Computed values

Be2(BO3)Br (R32) by PBE => cell volume per atom 13.7 Å³/atom
YHf4N5 (P63/mmc) by r2SCAN => cell volume per atom 12.2 Å³/atom
LaRe2B2 (Fddd) by r2SCAN => cell volume per atom 15.8 Å³/atom
AgAu2I3 (Cmc21) by r2SCAN+rVV10 => cell volume per atom 32.5 Å³/atom
Y2RhTl8 (P4/mmm) by r2SCAN => cell volume per atom 25.4 Å³/atom
lithium perrhenate (LiReO4) (Cmc21) by r2SCAN+U => cell volume per atom 19.7 Å³/atom; vs experiment: LiReO4 (P-1): volume = 14.47 Å³/atom (diffraction)
ThNi2Si (P63/mmc) by r2SCAN => cell volume per atom 16.6 Å³/atom
NaZn2InSe4 (R-3m) by r2SCAN => cell volume per atom 23.6 Å³/atom